[RPA@r2SCAN] WS2 (tungsten disulfide) [R-3m]: heat of formation = -0.7 eV per atom; vs lab value: WS2 (P63/mmc): formation enthalpy = -259.4 kJ/mol (thermochemical tables)
[DFT-PBEsol] RuCoCaSiGe [P4mm], 1 + 1 superlattice: heat of formation = -0.6 eV per atom
[DFT-PBEsol] Mg4TiIn [Amm2]: heat of formation = 0.1 eV per atom
[PET-OMat-S (machine-learned potential)] GdZr2Pd2 [I4/mmm]: heat of formation = -0.5 eV per atom
[DFT (LDA)] Zr2Rh [I4/mmm] (remark: doubtful: it includes the strain energy of another functional's geometry): heat of formation = -0.5 eV per atom
[DFT-PBEsol] IrPtSi2 [Pmc21], 1 + 1 superlattice: heat of formation = -0.8 eV per atom
[r2SCAN+rVV10] CsCl-type InRh [Pm-3m]: heat of formation = -0.5 eV per atom
[DFT-PBEsol] Hf2ZrScNb4 [Cmm2], 1 + 1 superlattice: heat of formation = 0.1 eV per atom
[PET-OMat-S (machine-learned potential)] PbAlAg2La [I4mm], 1 + 1 superlattice: heat of formation = -0.3 eV per atom
[PET-OMat-S (machine-learned potential)] ordered ZnSnP0.5Sb0.5Bi [P1]: heat of formation = 0.0 eV per atom
[DFT-PBEsol] SnCu2MgSe4 [P-42m]: heat of formation = -0.5 eV per atom
[optB88-vdW] Sc2SbS [R-3m] (remark: doubtful: it includes the strain energy of another functional's geometry): heat of formation = -1.5 eV per atom